CrCo<sub>3</sub>(111) surface [Pm-3m], thickness t = 6.0 Å
functional: DFT-r2SCAN
remark: doubtful: the cells may be in different spin or electronic states, so their differences needn't come from the stated change
DOS near E<sub>F</sub> (about ±0.2 eV): 1.191 states/eV per atom
electron spin polarization in an energy window around E<sub>F</sub>: -16.22 %
largest atomic spin magnetic moment: 2.756 Bohr magnetons

SrCuMnGe2 [I-4m2], (100) surface, 8.4 Å film
functional: DFT-HSE06
DOS near E<sub>F</sub> (about ±0.2 eV): 0.235 states/eV per atom
electron spin polarization in an energy window around E<sub>F</sub>: 83.98 %
largest atomic spin magnetic moment: 4.140 Bohr magnetons

Sc<sub>2</sub>ZrN<sub>3</sub>(001) surface [Immm], thickness t = 9.5 Å
functional: r²SCAN+D3(BJ)
calculated bandgap energy: 0.00 eV

Hf<sub>2</sub>Zr<sub>3</sub>Sb<sub>3</sub> [P6<sub>3</sub>/mcm], Zr<sub>Hf</sub><sup>×</sup>, cell size N<sub>atoms</sub> = 32
functional: r²SCAN+SOC
DOS near E<sub>F</sub> (about ±0.4 eV): 0.778 states/eV per atom

RbMg4Bi3 [P4/mmm]
functional: DD-r²SCANH
calculated largest spacing between adjacent energy levels near the Fermi level: 1.175 eV
calculated E<sub>gap</sub> (HOMO-LUMO): 1.175 eV

K<sub>3</sub>GaH<sub>6</sub> [Fm-3m]
functional: BLYP
remark: doubtful: it includes the strain energy of another functional's geometry
enthalpy of formation: -0.19 eV atom⁻¹

Y<sub>3</sub>CuGa<sub>2</sub>Al<sub>3</sub> [P31m]
functional: DFT-PBEsol
DOS near E<sub>F</sub> (about ±0.4 eV): 0.408 states/eV per atom

KGeF<sub>3</sub>, (100) film, roughly 14 angstroms thick, using the ordered phase's crystallographic axes, outermost potassium atoms replaced by cesium
functional: DFT-PBEsol
mean nearest-neighbour distance: 2.036 Å
vertical distance between the top and bottom atoms: 12.30 Å
nearest-neighbour distance from a substitution site to the rest of the slab: 2.903 Å

BaGa<sub>4</sub>Al<sub>3</sub> [P4/mmm], Zn<sub>Al</sub> (8-fold site), doped with 16.7% zinc
functional: r²SCAN+SOC
remark: doubtful: the k-mesh, or the interpolation on it, may be too coarse
DOS near E<sub>F</sub> (about ±0.4 eV): 0.233 states/eV per atom

VPd<sub>11</sub> [Cmmm]
functional: MACE-MPA-0 (machine-learned potential)
enthalpy of formation: -0.12 eV atom⁻¹

ZrPd14Au [P4/mmm], neutral Au-on-Pd antisite (site 5 of 5), 32-atom cell, from the pure elements
functional: PET-OMat-S (machine-learned potential)
formation energy E<sub>f</sub>: -0.14 eV

MgScZnIn(110) surface [F-43m], thickness t = 7.2 Å
functional: DFT (LDA)
remark: doubtful: it includes the strain energy of another functional's geometry
specific surface energy: 1.23 J m-2

CsUAuSe<sub>3</sub> [Cmcm]
functional: DFT-HSE06
largest atomic spin magnetic moment: 1.951 Bohr magnetons

4H(a)-tantalum(IV) selenide, sheet, 4-layer-thick film
functional: HSE06+D3(BJ)
remark: doubtful: the cells may differ in a second way, such as a distortion that only some of them made, so their differences needn't come from the stated change
WF: 5.61 eV
lab value: TaSe2 (P63/mmc): work function 5.5 eV (film, 4 layers, in-situ ultraviolet photoemission)

Zr2PtGe2 [P4/mbm]
functional: DFT-PBEsol
average volume per atom: 17.4 Å^3/atom

TiCu<sub>2</sub>Al<sub>3</sub> [Pm], V<sub>Cu</sub><sup>×</sup> (9-fold site), 24-atom supercell, referenced to the pure elements
functional: DFT (LDA)
remark: doubtful: it includes the strain energy of another functional's geometry
formation energy E<sub>f</sub>: 1.02 eV

K2PdF4 [P4/mmm], neutral F vacancy, 28-atom cell, from the pure elements
functional: DFT-r2SCAN
formation energy E<sub>f</sub>: 4.14 eV

RhCo<sub>2</sub>Ni<sub>3</sub>Al<sub>6</sub> [Amm2], Fe<sub>Co</sub> (site 2 of 2), 1 of 4 replaced
functional: DFT-HSE06
DOS near E<sub>F</sub> (about ±0.4 eV): 0.275 states/eV per atom

BaAgO<sub>2</sub> [P4/mmm], V<sub>Ag</sub><sup>×</sup>, 32-atom supercell, referenced to the pure elements
functional: WC
remark: doubtful: it includes the strain energy of another functional's geometry
formation energy E<sub>f</sub>: 1.10 eV

SrCaU<sub>2</sub>O<sub>8</sub> [P2/m], Cl<sub>O</sub> (site 2 of 4), 1 of 16 replaced
functional: DFT-PBEsol
total spin magnetic moment of the cell: 1 Bohr magnetons
largest atomic spin magnetic moment: 0.266 Bohr magnetons

barium magnesium tetrafluoride(010) surface [Cmc2<sub>1</sub>], thickness t = 7.3 Å
functional: DFT-HSE06
calculated minimum vertical band gap: 8.578 eV
lab value: bulk BaMgF4 (Cmc21): optical gap 9.5 eV (absorption onset from transmission and excitation spectra)

BaGa<sub>2</sub>Si<sub>2</sub> [Cmcm], V<sub>Ga</sub><sup>×</sup>, 30-atom supercell, referenced to the pure elements
functional: DFT-r2SCAN
formation energy E<sub>f</sub>: 1.98 eV

LaMn<sub>2</sub>Al<sub>2</sub>C [P4/mmm], Al<sub>Mn</sub><sup>×</sup>, cell size N<sub>atoms</sub> = 24
functional: SCAN+rVV10
remark: doubtful: the result may owe much to the strain of another method's geometry
DOS near E<sub>F</sub> (about ±0.4 eV): 0.476 states/eV per atom
electron spin polarization in an energy window around E<sub>F</sub>: 11.02 %
total spin magnetic moment of the cell: 13.62 Bohr magnetons
largest atomic spin magnetic moment: 2.664 Bohr magnetons

Ba<sub>4</sub>As<sub>2</sub>ClI [P2/m], As<sub>i</sub><sup>×</sup>, 32-atom supercell, referenced to the pure elements
functional: r²SCAN+rVV10
formation energy E<sub>f</sub>: 1.00 eV

CdHgZn<sub>6</sub>Se<sub>8</sub> [P-42m], Sb<sub>Zn</sub> (site 1 of 3), doped with 16.7% antimony
functional: DFT-HSE06
calculated largest spacing between adjacent energy levels near the Fermi level: 1.351 eV
calculated E<sub>gap</sub> (HOMO-LUMO): 0.000 eV

Pb<sub>2</sub>SnS<sub>2</sub>Te(10-10) surface [P-3m1], thickness t = 7.4 Å
functional: SCAN+rVV10
conduction band minimum below the vacuum level: 3.91 eV

Li<sub>2</sub>NbO<sub>3</sub> [C2/m]
functional: DFT-PBEsol
average electron effective mass: 1.60 m_e

HfMoSn<sub>2</sub>Se<sub>8</sub>, Ga<sub>Sn</sub> in a sheet, 1 of 6 replaced
functional: DFT-r2SCAN
remark: doubtful: the cells may differ in a second way, such as a distortion that only some of them made, so their differences needn't come from the stated change
DOS near E<sub>F</sub> (about ±0.4 eV): 0.368 states/eV per atom

Hf<sub>2</sub>InN [R3m], V<sub>Hf</sub><sup>×</sup> (site 2 of 2), 28-atom supercell, referenced to the pure elements
functional: DFT-r2SCAN
formation energy E<sub>f</sub>: 2.48 eV

FeAuZn(100) surface [P4/nmm], thickness t = 11.8 Å
functional: DFT-r2SCAN
WF: 4.28 eV

SnAu(110) surface [Pm-3m], thickness t = 14.8 Å
functional: PBEsol+D3(BJ)
DOS near E<sub>F</sub> (about ±0.2 eV): 0.432 states/eV per atom

K<sub>2</sub>HgCl<sub>4</sub>(001) surface [C2/m], thickness t = 6.9 Å
functional: DFT (LDA)
ionisation energy: 5.98 eV